Benchmark for Pd16S7 (I-43m)

Formation energy
- calculated, PBEsol: -0.315 eV/atom
- calculated, the learned potential PET-MAD, at its own relaxed structure and not DFT's: -0.16 eV/atom
- calculated, r2SCAN: -0.315 eV/atom
- lab: -579 kJ/mol, or -0.261 eV per atom (formation enthalpy, give or take 0.016, at 298 K, by high-temperature mixing calorimetry)